Crystal & Space group & Theory & Static dielectric constant & experimental value \\
\hline
wurtzite beryllium oxide & - & PBEsol+D3(BJ) & 6.9 & static permittivity 7.16 (a mean over directions, by the two-terminal method) \\
NaBa$_2$AgBr$_6$ (sodium barium silver bromide) & R3 & r²SCAN & 7.1 & - \\